{"formula": "half-Heusler CoZrSb", "sg": "F-43m", "xc": "MS2", "elastic modulus C33 [GPa]": 296, "elastic modulus C44 [GPa]": 74.6, "elastic modulus C66 [GPa]": 74.6}
{"formula": "YCsTe3O8", "sg": "R-3", "case": "structure relaxed at the r²SCAN level", "xc": "LC-ωPBE", "calculated direct band gap [eV]": 9.86}
{"formula": "tetragonal NaBH4", "sg": "P42/nmc", "xc": "AM05", "formation energy from the elements [eV/atom]": -0.28, "measured": "NaBH4 (Fm-3m): formation enthalpy -43.82 kcal/mol (298 K)"}
{"formula": "NiSO4·H2O", "sg": "C2/c", "xc": "optB86b-vdW", "Ni spin moment [μ_B]": 1.59}
{"formula": "KF", "sg": "Fm-3m", "xc": "LAK", "elastic modulus C33 [GPa]": 94.4, "elastic modulus C44 [GPa]": 12.2, "elastic modulus C66 [GPa]": 12.2, "measured": "C44 12.5 GPa (cubic, single crystal, 298 K)"}
{"formula": "Ti4AlN3 MAX phase", "xc": "r2SCAN, harmonic", "remark": "the same as without the splitting, since it is a metal in r²SCAN", "highest phonon frequency as q → 0 including the nonanalytic term [cm⁻¹]": 612}
{"formula": "InMnNi2", "sg": "Fm-3m", "xc": "r²SCAN", "magnetization M [Bohr magnetons per atom]": 1.21, "measured": "saturation moment per atom 1.1 μB (powder, ground-state spontaneous magnetisation)"}
{"formula": "wurtzite BeO", "sg": "P63mc", "xc": "r2SCAN+D4", "remark": "without LO-TO splitting", "ω_max(Γ) [cm⁻¹]": 905, "measured": "highest zone-centre phonon 1097 cm⁻¹ (bromellite, Raman)"}
{"formula": "Li2GeO3", "sg": "Cmc21", "xc": "HSE", "calculated direct band gap [eV]": 5.77, "measured": "optical gap 6.0 eV"}
{"formula": "hexagonal MnLuO3", "sg": "P63cm", "xc": "r2SCAN+D4", "formation energy from the elements [eV/atom]": -3.08}
{"formula": "eitelite Na2MgC2O6", "case": "structure relaxed at the r²SCAN level", "xc": "RPA", "remark": "Reuss's bound; only a stand-in for this quantity", "bulk modulus B_0 [GPa]": 74, "measured": "bulk modulus 71.1 GPa (single crystal, synchrotron single-crystal XRD in a diamond-anvil cell to 13.7 GPa)"}
{"formula": "α-CaB4O7", "xc": "SCAN", "formation energy from the elements [eV/atom]": -2.83, "measured": "formation enthalpy -798.8 kcal/mol, or -2.887 eV/atom (single crystal, 298 K)"}
{"formula": "brannerite-type MgV2O6", "sg": "C2/m", "xc": "LDA", "cell volume per atom [Å³/atom]": 10.5, "measured": "volume 11.28 Å³/atom (diffraction)"}
{"formula": "rock-salt KH", "xc": "r²SCAN", "formation energy from the elements [eV/atom]": -0.29, "measured": "formation enthalpy -58 kJ/mol (cubic)"}
{"formula": "D03 GaFe3", "sg": "Fm-3m", "xc": "r2SCAN0", "magnetization M [Bohr magnetons per atom]": 2.25}
{"formula": "half-Heusler ZnLiN", "xc": "PBE+D3", "unit cell dimension a [Å]": 4.847, "measured": "a = 4.877 Å (C1_b, ordered)"}
{"formula": "SnCu2Tl2S4", "sg": "Ibam", "xc": "vdW-DF3-opt2", "unit cell dimension a [Å]": 5.296, "b [Å]": 11.382, "unit-cell edge length c [Å]": 13.494, "measured": "a = 5.379, b = 11.268, c = 13.413 Å (175 K, diffraction, on the paper's own axes)"}
{"formula": "face-centered cubic Pd", "xc": "GGA-PBEsol", "magnetization M [Bohr magnetons per atom]": 0.00}
{"formula": "monoclinic VLaO4", "case": "structure relaxed at the r²SCAN level", "xc": "r2SCANh", "calculated direct band gap [eV]": 4.93}
{"formula": "spinel CdIn2O4", "sg": "Fd-3m", "xc": "AM05", "cell volume per atom [Å³/atom]": 13.9, "measured": "volume 13.75 Å³/atom (diffraction)"}
{"formula": "CaTi2O4-type Cr2MgO4", "xc": "HSE06+D3", "elastic modulus C33 [GPa]": 409, "elastic modulus C44 [GPa]": 142, "elastic modulus C66 [GPa]": 142}
{"formula": "1T-ZrS2", "xc": "r²SCAN", "static k value": 29.9, "measured": "static permittivity 34.5 (in the basal plane, infrared reflectivity)"}
{"formula": "hexagonal LaBr3", "sg": "P63/m", "xc": "vdW-DF2", "unit cell dimension a [Å]": 8.239, "unit-cell edge length c [Å]": 4.635, "measured": "a = 7.971, c = 4.522 Å"}
{"formula": "Dy2Ba3P4S16", "sg": "Pbcn", "xc": "r2SCAN+rVV10", "remark": "4f levels left out", "calculated E_g [eV]": 2.67}
{"formula": "lanthanum orthoferrite (FeLaO3)", "xc": "GGA-PBE", "unit cell dimension a [Å]": 5.653, "b [Å]": 7.889, "unit-cell edge length c [Å]": 5.555, "measured": "a = 5.566, b = 7.854, c = 5.554 Å (orthorhombic perovskite, ceramic, 300 K, Pnma setting, powder XRD, on the paper's own axes)"}
{"formula": "TaTl3S4", "sg": "I-43m", "xc": "B3LYP", "cell volume per atom [Å³/atom]": 32.2, "measured": "volume 28.20 Å³/atom (diffraction)"}
{"formula": "Sn2BaS5", "sg": "Pccn", "xc": "optB86b-vdW", "unit cell dimension a [Å]": 6.703, "b [Å]": 10.704, "unit-cell edge length c [Å]": 11.257, "measured": "a = 6.674, b = 10.607, c = 11.394 Å (293 K, diffraction, on the paper's own axes)"}
{"formula": "3C-SiC", "xc": "r2SCAN+D4", "remark": "without LO-TO splitting", "ω_max(Γ) [cm⁻¹]": 805, "measured": "highest zone-centre phonon 797.5 cm⁻¹ (3C (zinc blende), 292 K, FTIR reflectance)"}
{"formula": "rock-salt ThC", "xc": "BEEF-vdW, with its ensemble's spread", "formation energy from the elements [eV/atom]": -0.32, "measured": "formation enthalpy -125.6 kJ/mol, or -0.6509 eV/atom (298 K)"}
{"formula": "β-MoMgO4", "xc": "r2SCAN+rVV10", "cell volume per atom [Å³/atom]": 13.2, "measured": "volume 13.23 Å³/atom (293 K, diffraction)"}
{"formula": "SrLiBO3", "sg": "P21/c", "case": "structure relaxed at the r²SCAN level", "xc": "LC-ωPBE", "calculated E_g [eV]": 11.76, "measured": "SrLiBO3 (P21/c): optical gap 5.81 eV (powder, Gd-doped phosphor study, sol-gel, diffuse reflectance)"}
{"formula": "RhCeAs", "sg": "Pnma", "xc": "SCAN", "unit cell dimension a [Å]": 7.595, "b [Å]": 4.368, "unit-cell edge length c [Å]": 7.156, "measured": "a = 7.535, b = 4.308, c = 7.365 Å (diffraction, on the paper's own axes)"}